First-principles data

r2SCAN gives ScCu2Zn (space group P6_3/mmc, No. 194) a crystal density of 6.55 g/cm3, an E_compound − E_competing phases of 6 meV per atom, a cohesive energy of the solid of 3.60 eV atom⁻¹ and a density of states at the Fermi level of 0.61 per eV per atom.
r2SCAN predicts that a (1 0 -1)-oriented Pb2O3 surface (space group P2_1/c, No. 14) has a surface energy γ of 0.54 J m⁻².
PBEsol predicts that NiPdSi (space group P-62m, No. 189) has a crystal density of 8.70 g/cm3, an E_compound − E_competing phases of 31 meV per atom and a density of states at the Fermi level of 0.24 per eV per atom.
r2SCAN predicts that MgNb2O6 (space group P2_1/c, No. 14) has a formation energy of -2.91 eV atom⁻¹. Experiment gives MgNb2O6 (Pbcn) a formation enthalpy of -2576 kJ/mol (powder, DSC heat of reaction of MgO with Nb2O5).